{"compound": "Pb4SSeTe2", "space_group": "P2/m", "method": "optB88-vdW", "volume [Å^3/atom]": 32.8}
{"compound": "rutile TiO2", "space_group": "P42/mnm", "system": "-1% biaxial strain in the (001) plane", "observed": "unstrained TiO2 (P42/mnm): volume 10.41 Å³/atom (diffraction)", "method": "Buckingham (force field)", "volume [Å^3/atom]": 10.0}
{"compound": "rhombohedral In4PAsSb2", "space_group": "R3m, No. 160", "system": "biaxial ε∥ = +1%, (0001) plane", "method": "DFT-PBEsol", "calculated electronic band gap [eV]": 0.00}
{"compound": "tetragonal In2Fe2CSe", "space_group": "P4mm, No. 99", "method": "DFT-PBEsol", "DOS within ~0.2 eV of EF [states/eV per atom]": 0.522}
{"compound": "trigonal ordered HgS0.25Se0.75", "space_group": "P3m1, No. 156", "system": "biaxial ε∥ = +1.2%, (0001) plane", "method": "PET-OMAD-S (machine-learned potential)", "total energy per atom referenced to zero strain [meV atom⁻¹]": 2.107, "direction-averaged in-plane stress σip (positive for tension) [GPa]": 0.977}
{"compound": "monoclinic ordered PtGe0.25Si0.75", "space_group": "Pm, No. 6", "method": "DFT-PBE", "remark": "doubtful: it includes the strain energy of another functional's geometry", "E_form [eV/atom]": -0.60}
{"compound": "monoclinic SrCoAsO5", "space_group": "C2, No. 5", "method": "DFT (r2SCAN)", "magnetization M [μB per atom]": 0.17}
{"compound": "cubic lithium bismuthide", "system": "+2.4% biaxial strain parallel to (001), zero out-of-plane strain", "method": "DFT-PBEsol", "lowest optical phonon frequency at Γ (imaginary shown as negative) [cm-1]": 146.7}